crystal; symmetry; case; theory; remark; result; observed
monoclinic Ga₂InAlSb₄; Pm, No. 6; -; PBE; -; "maximum zone-centre vibrational frequency of the computational cell 294.3 cm⁻¹; ΔH_mix relative to InGaSb₂ (Pmn21) and AlGaSb₂ (Pmn21) 3.458 meV per atom"; -
tetragonal Co₄ScYB₄; P4/mmm, No. 123; Zr_Y, 1-in-4 replacement; MACE-MPA-0 (machine-learned potential); -; energy of substitution 0.04 eV; -
In3Al3P2As4; C222; -; PBE; -; "density ρ 4.300 g/cm^3; average nearest-neighbor distance 2.497 Å; lattice parameter a 5.867 Å; lattice parameter b 17.61 Å; lattice parameter c 5.885 Å; average bond length from Al to its 4 closest atoms 2.470 Å"; -
2H-PbI2; P-3m1; sheet, 2 layers; LDA; -; cleaving energy 0.17 J/m^2; -
TiSi2-type TiGe₂; -; -; PBE; -; V/N 16.1 Å3/atom; volume = 15.97 Å³/atom (diffraction)
monoclinic PdTi₃Si₄; Pm, No. 6; -; MACE-MPA-0 (machine-learned potential); -; ΔEf -0.59 eV per atom; -
tetragonal GeS₂; P4₂/nmc, No. 137; neutral Oᵢ, calculated in a cell of 24 atoms; PBE+D3(BJ); -; maximum atomic displacement in the host lattice 0.607 Å; -
monoclinic InB₂Al₃P₆; Cm, No. 8; -; PBEsol; -; V/N 17.8 Å3/atom; -
trigonal Nb₄CP₃; P3m1, No. 156; neutral V_Nb (site 6 of 8), 48-atom host supercell, chemical potentials taken from the elemental phases; r²SCAN+rVV10; doubtful: it includes the strain energy of another functional's geometry; defect formation enthalpy ΔHf 1.56 eV; -
CdAs2; I4122; -; HSE06@PBE; -; calculated energy gap 0.88 eV; band gap = 1.0 eV (tetragonal)
monoclinic Si₃Ge₂C; Pm, No. 6; -; PW91; -; electronic density of states near the Fermi level (within about 0.4 eV) 0.119 states/eV per atom; -
orthorhombic NiSi; Pmmn, No. 59; -; PBEsol; -; ΔEf -0.54 eV per atom; NiSi (Pnma): formation enthalpy = -85.9 kJ/mol
α-cristobalite SiO₂ (001) surface; -; d_slab = 7.0 Å; PBEsol; -; surface formation energy 2.04 J/m^2; SiO2 (amorphous): mean surface energy = 0.259 J/m² (296 K, heat of solution)
monoclinic TaInS₂Se₂ (001) surface; P2₁/c, No. 14; d_slab = 9.5 Å; rev-vdW-DF2; -; CBM depth below vacuum 4.75 eV; -
orthorhombic NbTiSi₄; F222, No. 22; Zr_Nb, 1-in-6 replacement; PBEsol; -; "lattice parameter a 4.814 Å; lattice parameter b 8.278 Å; lattice parameter c 8.600 Å; mean distance between the dopant and its 10 nearest neighbours 2.723 Å; ΔV_atom/V_atom 1.057 %"; -
fluorite-type CoSi2; Fm-3m; (110) surface, 3.8 Å film; PBE; -; electron work function 4.80 eV; CoSi2 (Fm-3m): work function = 4.4 eV
monoclinic AlMn₂As; P2₁, No. 4; -; PBEsol; -; maximum spin magnetic moment on a single atom 2.225 Bohr magnetons; -
tetragonal AuHf₂ (110) surface; I4/mmm, No. 139; d_slab = 11.3 Å; WC; -; electronic density of states near the Fermi level (within about 0.2 eV) 1.100 states/eV per atom; -
monoclinic Mo₂NbTaAs₈; Cm, No. 8; -; PET-OMAD-S (machine-learned potential); -; bulk elastic modulus 137 GPa; -
monoclinic Nb₂PdS₆; C2/m, No. 12; nanosheet, thickness of 2 layers; r²SCAN+D3(BJ); -; "average nearest-neighbor distance 2.399 Å; thickness t measured between outermost atomic centres 9.470 Å; mean interlayer spacing ⟨d⟩ 5.844 Å"; -
B27 TiSi; -; -; PBE; doubtful: it includes the strain energy of another functional's geometry; ΔEf -0.75 eV per atom; formation enthalpy = -39.2 kcal/mol (orthorhombic)
monoclinic Sn₃SSe₅; Cm, No. 8; nanosheet, 1 layer thick; PBE+D3(BJ); doubtful; ionization energy 5.94 eV; -
trigonal AlGaInSb₃ (11-20) surface; P3m1, No. 156; d_slab = 4.4 Å; PBEsol; -; "average nearest-neighbor distance 2.652 Å; slab thickness between the outermost nuclei 3.084 Å; shortest interatomic distance 2.607 Å"; -
B2 ZnAu; Pm-3m, No. 221; -; PBE; -; "lattice parameter a 3.186 Å; density ρ 13.47 g/cm^3; average nearest-neighbor distance 2.759 Å; average bond length from Au to its 8 closest atoms 2.759 Å"; a = 3.157 Å (CsCl type)
Pd6Ge2Si; P-62m; -; LDA; doubtful: it includes the strain energy of another functional's geometry; ΔEf -0.63 eV per atom; -
rhombohedral Al₂Ga₃As₅ (11-20) surface; R3m, No. 160; d_slab = 6.1 Å; PBE; -; calculated min. direct gap 0.563 eV; Al0.40Ga0.60As (alloy, F-43m): band gap = 1.92 eV (film, 296 K, band-edge photoluminescence peak energy, composition by AES)
trigonal Ga₂NAs; P3m1, No. 156; C_N, 25% C doping; PBEsol; -; electronic density of states near the Fermi level (within about 0.4 eV) 0.131 states/eV per atom; -
greenockite (CdS); -; -; HSE06@PBE; -; calculated energy gap 2.00 eV; band gap = 2.42 eV (hexagonal)
Sb4Se3SI4; Pm; -; LDA; doubtful: it includes the strain energy of another functional's geometry; ΔH_mix relative to SbSeI (Pnma) and SbSI (Pnma) 1.809 meV per atom; -
GeSi3O8; Cmmm; neutral Si vacancy (site 1 of 2), 24-atom cell; PBEsol; doubtful: the moment doesn't fit the electron count, so bands are partly filled on this k-mesh; "calculated largest Eg near the Fermi energy 3.293 eV; calculated energy gap between occupied and unoccupied states 0.000 eV"; -
trigonal GaIn₃Se₃S; P3m1, No. 156; neutral Se_S, 32-atom host supercell, chemical potentials taken from the elemental phases; r²SCAN+D3(BJ); -; defect formation enthalpy ΔHf 0.18 eV; -
cubic OsSe₂ (001) surface; Pa-3, No. 205; d_slab = 8.9 Å; r²SCAN; -; CBM depth below vacuum 4.51 eV; -